At the LAK level, monoclinic LiV3O8 (lithium trivanadate) (P21/m) shows a formation energy of -2.54 eV/atom.
At the vdW-DF-cx level, orthorhombic Bi2WO6 (bismuth tungsten oxide) (Pca21) shows a formation energy of -1.80 eV/atom. When it is measured, the formation enthalpy is -1441 kJ/mol (oxide-melt solution calorimetry).
At the HSE06 level, Mn2Ti Laves phase shows a formation energy of 0.09 eV/atom. Experimentally, Mn2Ti (P63/mmc) has a formation enthalpy of -87 kJ/mol (give or take 0.023, at 298 K, by drop calorimetry).
According to optB88-vdW, cubic GaVNi2 (Fm-3m) has a formation energy of -0.27 eV/atom.